With PET-OMat-S (machine-learned potential), we obtain for thallium indium disulfide-II (R-3m) a mean phonon thermal conductivity κph at a temperature of 300 K of 0.959 W/mK, a κL (⊥ c, 300 K) of 1.067 W/mK, a lattice contribution to the c-axis thermal conductivity at room temperature of 0.744 W/mK and a κl,avg (300 K, no isotope scattering) of 0.961 W/mK. Calculations on KTaO3 (Pm-3m) (at 15 GPa) with PET-OMat-S (machine-learned potential) yield a mean phonon thermal conductivity κph at a temperature of 300 K of 19.89 W/mK and a κl,avg (300 K, no isotope scattering) of 20.01 W/mK. Experiment gives KTaO3 (Pm-3m) at ambient pressure a thermal conductivity of 13.1 W/(m K) (300 K). With PET-MAD-S 1.6+D3(BJ) (machine-learned potential), we obtain for 2H-copper indium oxide (P63/mmc) (at p = 8 GPa) a mean phonon thermal conductivity κph at a temperature of 300 K of 11.21 W/mK, a κL (⊥ c, 300 K) of 12.26 W/mK, a lattice contribution to the c-axis thermal conductivity at room temperature of 9.104 W/mK and a κl,avg (300 K, no isotope scattering) of 11.27 W/mK. With PET-MAD-S 1.6+D3(BJ) (machine-learned potential), we obtain for zinc blende cadmium telluride a mean phonon thermal conductivity κph at a temperature of 300 K of 5.427 W/mK and a κl,avg (300 K, no isotope scattering) of 5.551 W/mK. When it is measured, the thermal conductivity is 5.85 W/(m K) (sphalerite, 300 K). With PET-OMAD-S (machine-learned potential), we obtain for InAl2N3 (I-4m2) a mean phonon thermal conductivity κph at a temperature of 300 K of 84.36 W/mK, a κL (⊥ c, 300 K) of 102.8 W/mK and a κl,avg (300 K, no isotope scattering) of 84.84 W/mK. Calculations on wurtzite aluminum nitride (P63mc) (under biaxial strain of -1% in the (0001) plane) with PET-MAD-S 1.6+D3(BJ) (machine-learned potential) yield a mean phonon thermal conductivity κph at a temperature of 300 K of 325.1 W/mK, a κL (⊥ c, 300 K) of 327.4 W/mK, a lattice contribution to the c-axis thermal conductivity at room temperature of 320.4 W/mK and a κl,avg (300 K, no isotope scattering) of 325.5 W/mK. Measurements on unstrained AlN (P63mc) find a thermal conductivity of 170 W/(m K) (packaging ceramic), a thermal conductivity of 180 W/(m K) (ceramic, sintered) and a thermal conductivity of 285 W/(m K) (295 K). With PET-MAD-S 1.6+D3(BJ) (machine-learned potential), we obtain for half-Heusler lithium zinc arsenide (F-43m) (at p = 16 GPa) a mean phonon thermal conductivity κph at a temperature of 300 K of 25.20 W/mK and a κl,avg (300 K, no isotope scattering) of 26.18 W/mK. With PET-MAD-S 1.6 (machine-learned potential), we obtain for wurtzite zinc telluride (P63mc) (under biaxial strain of -2.4% in the (0001) plane) a mean phonon thermal conductivity κph at a temperature of 300 K of 29.53 W/mK, a κL (⊥ c, 300 K) of 29.25 W/mK, a lattice contribution to the c-axis thermal conductivity at room temperature of 30.10 W/mK and a κl,avg (300 K, no isotope scattering) of 31.09 W/mK. As measured, unstrained ZnTe (cubic, F-43m) has a thermal conductivity of 0.18 W/(cm K), or 18 W/(m K) (300 K). Calculations on B1 calcium selenide with PET-OMat-S (machine-learned potential) yield a mean phonon thermal conductivity κph at a temperature of 300 K of 13.05 W/mK and a κl,avg (300 K, no isotope scattering) of 14.14 W/mK. With PET-MAD-S 1.6 (machine-learned potential), we obtain for germanium carbide (GeC) (R-3m) (+3% [1-100] uniaxial strain) a mean phonon thermal conductivity κph at a temperature of 300 K of 89.26 W/mK, a κL (⊥ c, 300 K) of 102.9 W/mK, a lattice contribution to the c-axis thermal conductivity at room temperature of 62.00 W/mK and a κl,avg (300 K, no isotope scattering) of 144.3 W/mK. Calculations on potassium lanthanum sulfide (KLaS2) (R-3m) (at p = 1.5 GPa) with PET-OMat-S (machine-learned potential) yield a mean phonon thermal conductivity κph at a temperature of 300 K of 4.026 W/mK, a κL (⊥ c, 300 K) of 4.850 W/mK, a lattice contribution to the c-axis thermal conductivity at room temperature of 2.379 W/mK and a κl,avg (300 K, no isotope scattering) of 4.049 W/mK. With PET-OMAD-S (machine-learned potential), we obtain for B3 aluminium phosphide (+2% [111] uniaxial strain) a mean phonon thermal conductivity κph at a temperature of 300 K of 82.67 W/mK, a κL (⊥ c, 300 K) of 83.63 W/mK, a lattice contribution to the c-axis thermal conductivity at room temperature of 80.75 W/mK and a κl,avg (300 K, no isotope scattering) of 82.67 W/mK. Measurements on unstrained AlP (zincblende, F-43m) find a thermal conductivity of 0.9 W/(cm K) and a thermal conductivity of 90 W/(m K) (298 K). Calculations on griceite (lithium fluoride) (at p = 3 GPa) with PET-MAD-S 1.6 (machine-learned potential) yield a mean phonon thermal conductivity κph at a temperature of 300 K of 20.12 W/mK and a κl,avg (300 K, no isotope scattering) of 20.30 W/mK. When LiF (Fm-3m) at ambient pressure is measured, the thermal conductivity is 11.7 W/(m K) (single crystal). Calculations on InGa2AlAs4 (P-4m2) with PET-OMAD-S (machine-learned potential) yield a mean phonon thermal conductivity κph at a temperature of 300 K of 14.21 W/mK, a κL (⊥ c, 300 K) of 16.18 W/mK, a lattice contribution to the c-axis thermal conductivity at room temperature of 10.28 W/mK and a κl,avg (300 K, no isotope scattering) of 14.31 W/mK. With PET-OMAD-S (machine-learned potential), we obtain for ordered Mg0.5Zn0.5O (P3m1) a mean phonon thermal conductivity κph at a temperature of 300 K of 37.92 W/mK, a κL (⊥ c, 300 K) of 41.92 W/mK, a lattice contribution to the c-axis thermal conductivity at room temperature of 29.93 W/mK and a κl,avg (300 K, no isotope scattering) of 41.12 W/mK. Calculations on antifluorite lithia with PBEsol (remark: doubtful) yield a mean phonon thermal conductivity κph at a temperature of 300 K of 19.37 W/mK and a κl,avg (300 K, no isotope scattering) of 19.95 W/mK. Calculations on InAl2P2As (I-4m2) (+1.5% biaxial strain in the (001) plane) with PET-OMAD-S (machine-learned potential) yield a mean phonon thermal conductivity κph at a temperature of 300 K of 23.86 W/mK, a κL (⊥ c, 300 K) of 27.96 W/mK and a κl,avg (300 K, no isotope scattering) of 23.91 W/mK. With PET-OMAD-S (machine-learned potential), we obtain for Mg2SiO4 (Fd-3m) (+1.6% uniaxial strain along [001]) a mean phonon thermal conductivity κph at a temperature of 300 K of 27.95 W/mK, a κL (⊥ c, 300 K) of 29.05 W/mK, a lattice contribution to the c-axis thermal conductivity at room temperature of 25.74 W/mK and a κl,avg (300 K, no isotope scattering) of 28.66 W/mK. In the lab, unstrained Mg2SiO4 (forsterite, Pnma) shows a thermal conductivity of 5.13 W/(m K) (295 K) and a thermal conductivity of 3 W/(m K) (ceramic, approximate typical value). With PET-OMAD-S (machine-learned potential), we obtain for rhombohedral BaTiO3 (R3m) (at 5 GPa) a mean phonon thermal conductivity κph at a temperature of 300 K of 6.738 W/mK, a κL (⊥ c, 300 K) of 6.565 W/mK, a lattice contribution to the c-axis thermal conductivity at room temperature of 7.085 W/mK and a κl,avg (300 K, no isotope scattering) of 6.768 W/mK. Experiment gives BaTiO3 (P4mm) at ambient pressure a thermal conductivity of 6.2 W/(m K) (300 K), a thermal conductivity of 5.5 W/(m K) (in the basal plane, 300 K, steady state) and a thermal conductivity of 2.6 W/(m K) (single crystal, along c, 295 K, frequency-domain thermoreflectance). With PBEsol, we obtain for ordered Al0.75Ga0.25P (P-43m) a mean phonon thermal conductivity κph at a temperature of 300 K of 39.37 W/mK and a κl,avg (300 K, no isotope scattering) of 40.27 W/mK. With PBEsol, we obtain for zinc-blende ZnSe (F-43m) (-1% uniaxial strain along [001]) a mean phonon thermal conductivity κph at a temperature of 300 K of 19.62 W/mK, a κL (⊥ c, 300 K) of 19.63 W/mK, a lattice contribution to the c-axis thermal conductivity at room temperature of 19.61 W/mK and a κl,avg (300 K, no isotope scattering) of 20.64 W/mK. When unstrained ZnSe (F-43m) is measured, the thermal conductivity is 18 W/(m K) (300 K, CVD material), the thermal conductivity is 19 W/(m K) (300 K) and the thermal conductivity is 0.19 W/(cm K) (298 K). Calculations on zirconium orthosilicate (ZrSiO4) (I41/amd) with PBEsol yield a mean phonon thermal conductivity κph at a temperature of 300 K of 20.33 W/mK, a κL (⊥ c, 300 K) of 19.21 W/mK, a lattice contribution to the c-axis thermal conductivity at room temperature of 22.57 W/mK and a κl,avg (300 K, no isotope scattering) of 20.69 W/mK. In the lab, it shows a thermal conductivity of 5.02 W/(m K) (zircon, ceramic, 298 K), a thermal conductivity of 0.0401 W/(cm K) (zircon, single crystal, in the basal plane, 318.7 K, natural crystal with some impurity) and a thermal conductivity of 4.8 W/(m K) (zircon, along c, 298 K). With PET-OMat-S+D3(BJ) (machine-learned potential), we obtain for delafossite copper gallium oxide (R-3m) (+3.6% [0001] uniaxial strain) a mean phonon thermal conductivity κph at a temperature of 300 K of 21.18 W/mK, a κL (⊥ c, 300 K) of 16.34 W/mK, a lattice contribution to the c-axis thermal conductivity at room temperature of 30.87 W/mK and a κl,avg (300 K, no isotope scattering) of 21.52 W/mK. With PET-OMAD-S (machine-learned potential), we obtain for ordered Ga0.5Al0.5N (P3m1) (under biaxial strain of +3% in the (0001) plane) a mean phonon thermal conductivity κph at a temperature of 300 K of 115.8 W/mK, a κL (⊥ c, 300 K) of 131.4 W/mK, a lattice contribution to the c-axis thermal conductivity at room temperature of 84.79 W/mK and a κl,avg (300 K, no isotope scattering) of 120.9 W/mK. Calculations on CaAl2Si2-type BaCd2As2 (P-3m1) with PET-OMat-S (machine-learned potential) yield a mean phonon thermal conductivity κph at a temperature of 300 K of 2.242 W/mK, a κL (⊥ c, 300 K) of 2.373 W/mK, a lattice contribution to the c-axis thermal conductivity at room temperature of 1.982 W/mK and a κl,avg (300 K, no isotope scattering) of 2.256 W/mK. As measured, it has a thermal conductivity of 2.83 W/(m K) (polycrystal, 295 K, laser flash) and a thermal conductivity of 2.8 W/(m K) (polycrystal, 300 K, less the electrons' part). With PET-OMat-S (machine-learned potential), we obtain for Al2AsSb (P-4m2) (-2.4% uniaxial strain along [001]) a mean phonon thermal conductivity κph at a temperature of 300 K of 37.45 W/mK, a κL (⊥ c, 300 K) of 39.70 W/mK, a lattice contribution to the c-axis thermal conductivity at room temperature of 32.95 W/mK and a κl,avg (300 K, no isotope scattering) of 38.05 W/mK. Calculations on B2PSb (P-4m2) with PET-OMat-S (machine-learned potential) yield a mean phonon thermal conductivity κph at a temperature of 300 K of 174.9 W/mK, a κL (⊥ c, 300 K) of 195.3 W/mK, a lattice contribution to the c-axis thermal conductivity at room temperature of 134.1 W/mK and a κl,avg (300 K, no isotope scattering) of 222.7 W/mK. With PBEsol, we obtain for β-cristobalite silicon dioxide (I-42d) (remark: doubtful) a mean phonon thermal conductivity κph at a temperature of 300 K of 10.45 W/mK, a κL (⊥ c, 300 K) of 10.83 W/mK, a lattice contribution to the c-axis thermal conductivity at room temperature of 9.680 W/mK and a κl,avg (300 K, no isotope scattering) of 10.46 W/mK. In the lab, SiO2 (amorphous, fused silica (transparent)) shows a thermal conductivity of 1.38 W/(m K). In the lab, SiO2 (low quartz, P3121) shows a thermal conductivity of 6.5 W/(m K) (single crystal, in the basal plane, 298 K). In the lab, SiO2 (quartz, P3121) shows a thermal conductivity of 11.1 W/(m K) (single crystal, along c, 311 K, high vacuum apparatus). With PBEsol, we obtain for BN (F-43m) (at 4 GPa) a mean phonon thermal conductivity κph at a temperature of 300 K of 940.0 W/mK and a κl,avg (300 K, no isotope scattering) of 1968 W/mK. Experimentally, BN (cubic, F-43m) at ambient pressure has a thermal conductivity of 6 W/(cm K) (polycrystal). Calculations on magnesium germanium phosphide (MgGeP2) (I-42d) with PET-OMAD-S+D3(BJ) (machine-learned potential) yield a mean phonon thermal conductivity κph at a temperature of 300 K of 12.14 W/mK, a κL (⊥ c, 300 K) of 11.84 W/mK, a lattice contribution to the c-axis thermal conductivity at room temperature of 12.73 W/mK and a κl,avg (300 K, no isotope scattering) of 12.51 W/mK. With PET-OMat-S (machine-learned potential), we obtain for rhombohedral perovskite potassium niobium oxide a mean phonon thermal conductivity κph at a temperature of 300 K of 7.985 W/mK, a κL (⊥ c, 300 K) of 8.069 W/mK, a lattice contribution to the c-axis thermal conductivity at room temperature of 7.817 W/mK and a κl,avg (300 K, no isotope scattering) of 8.024 W/mK. When KNbO3 (orthorhombic, Amm2) is measured, the thermal conductivity is 4 W/(m K). With PET-OMAD-S+D3(BJ) (machine-learned potential), we obtain for cristobalite-type BPO4 (I-4) (+1.5% biaxial strain in the (100) plane) a mean phonon thermal conductivity κph at a temperature of 300 K of 44.41 W/mK, a κL (⊥ c, 300 K) of 45.79 W/mK, a lattice contribution to the c-axis thermal conductivity at room temperature of 41.65 W/mK and a κl,avg (300 K, no isotope scattering) of 44.61 W/mK.